DFT results

r2SCAN gives MgCu₂HfTe₄ [I-42m] (-3% (001) biaxial strain) (remark: doubtful) a low-frequency dielectric constant of 11.0.

PBEsol gives RbNaCdSnS₄ [I-4] a low-frequency dielectric constant of 9.3.

r2SCAN predicts that SnS2 [Pna21] has a low-frequency dielectric constant of 8.8. As measured, SnS2 (P-3m1) has a static permittivity of 17.8 (in the basal plane).

r2SCAN+D4 gives KCuCl₂ [I-42d] (-0.75% (001) biaxial strain) a low-frequency dielectric constant of 8.1.